TaSCl (R3m, No. 160) | r²SCAN | V/N: 20.9 A^3/atom
Co$_2$(PO$_4$)(OH) (Cc, No. 9) | r2SCAN+U | max. AM spin splitting: 0.20 eV | mean altermagnetic band splitting: 0.048 eV | energy gain of the most stable altermagnetic configuration over the lowest non-altermagnetic one: 5.3 meV per magnetic atom
tetragonal MoO$_2$ | a test of r2SCAN+U's magnetic order (no splitting calculated) | mean altermagnetic spin-splitting energy calculated with the HSE06 hybrid functional: 0.000 eV
K$_2$NaSbS$_3$ (Cmc2$_1$, No. 36) | r²SCAN | heat of formation: -1.08 eV atom⁻¹
ordered LuSn$_{1.5}$Ge$_{0.5}$ (I4$_1$md, No. 109) | r²SCAN | decomposition energy (negative if stable): 31 meV atom⁻¹ | total DOS at the Fermi energy: 0.38 per eV per atom
m-GaTe | HSE06 | calculated lowest direct bandgap: 1.74 eV [lab value: band gap = 1.66 eV (monoclinic layered, photoluminescence)]
La2Ta2N5F (Cm) | r2SCANh | calculated band gap: 1.61 eV
Fe2CoRhIr2 (P-3m1) | r²SCAN | V/N: 13.4 A^3/atom
V3Cr3Si2 (R32) | r²SCAN | V/N: 11.9 A^3/atom
PbPd2O6 (P-31m) | r2SCAN+rVV10 | heat of formation: -0.60 eV atom⁻¹
zinc manganese fluoride (ZnMnF$_4$) (I4$_1$md, No. 109) | r2SCAN+U | maximum local moment m$_{max}$: 4.23 Bohr magnetons | magnetization: 0.00 T | energy of the lowest non-ferromagnetic order relative to the ferromagnetic state: -9 meV per magnetic atom
bismuth manganese oxide (Bi$_2$MnO$_6$) (P$\bar{3}$1m, No. 162) | r2SCAN+rVV10 | theoretical density: 8.49 g/cm3 | decomposition energy (negative if stable): 329 meV atom⁻¹ | cohesive energy (E$_{coh}$): 4.03 eV atom⁻¹ | total DOS at the Fermi energy: 0.26 per eV per atom
NiVO(PO$_4$) (C2/m, No. 12) | r2SCAN+U | magnetization M: 0.25 μB per atom
actinium platinum silicide (Ac$_2$PtSi$_3$) (P6/mmm, No. 191) | r²SCAN | theoretical density: 8.56 g/cm3 | cohesive energy (E$_{coh}$): 5.47 eV atom⁻¹ | total DOS at the Fermi energy: 0.516 per eV per atom
uranium titanium oxide (UTiO$_5$) (P2$_1$, No. 4) | r2SCAN+rVV10 | calculated band gap: 1.33 eV
spinel CdFe$_2$O$_4$ (Fd$\bar{3}$m, No. 227) | r2SCAN+rVV10 | bulk elastic modulus: 174 GPa
Na$_2$Ba$_2$(CO$_3$)$_3$ (Amm2, No. 38) | r²SCAN | magnetization M: 0.00 μB per atom
Cs2MgPdBr6 (Fm-3m) | r²SCAN | magnetization M: 0.00 μB per atom
RbFe(OH)F3 (Pnma) | r²SCAN | energy of the lowest non-ferromagnetic order relative to the ferromagnetic state: -150 meV per magnetic atom
CsScI3 (P63/mmc) | r2SCAN+rVV10 | theoretical density: 4.72 g/cm3 | total DOS at the Fermi energy: 0.41 per eV per atom
Si$_2$IBr$_4$ (P$\bar{1}$, No. 2) | r2SCAN+D4 | heat of formation: -0.53 eV atom⁻¹
ordered Sr$_{0.75}$Ca$_{0.25}$O (Pm$\bar{3}$m, No. 221) | r²SCAN | theoretical density: 4.64 g/cm3 | decomposition energy (negative if stable): 37 meV atom⁻¹ | cohesive energy (E$_{coh}$): 5.35 eV atom⁻¹
ZrCuAl intermetallic (Imma, No. 74) | r²SCAN | theoretical density: 6.19 g/cm3 | cohesive energy (E$_{coh}$): 4.85 eV atom⁻¹ | total DOS at the Fermi energy: 0.51 per eV per atom
LuNi4B (P6/mmm) | PBE | magnetization M: 0.00 μB per atom
α-Fe$_2$O$_3$ (R$\bar{3}$c, No. 167) | HSE06 | maximum local moment m$_{max}$: 3.93 Bohr magnetons | magnetization: 0.00 T | energy of the lowest non-ferromagnetic order relative to the ferromagnetic state: -245 meV per magnetic atom [lab value: ordered moment = 4.9 μB (α, for Fe), saturation magnetisation = 0.003 T (α, weak moment of canted antiferromagnet)]
VSiSb (P4/nmm, No. 129) | PBE | bulk elastic modulus: 128 GPa
Sr$_3$MgSiP$_4$ (C2, No. 5) | r²SCAN | V/N: 25.4 A^3/atom
KLaBiFeO$_6$ (C2/m, No. 12) | r2SCAN+U | magnetization M: 0.00 μB per atom
gold oxide (Au$_2$O$_3$) (Fdd2, No. 43) | r2SCAN+rVV10 | G-modulus: 46 GPa | modulus of elasticity: 122 GPa
post-spinel NaV$_2$O$_4$ | r²SCAN | calculated band gap: 0.00 eV
zinc hafnium tantalum oxide (Zn$_2$Hf$_3$Ta$_2$O$_{13}$) (P1, No. 1) | HSE06 | calculated band gap: 5.01 eV
BeSiF$_6$ (Fm$\bar{3}$m, No. 225) | r2SCAN0 | calculated band gap: 12.15 eV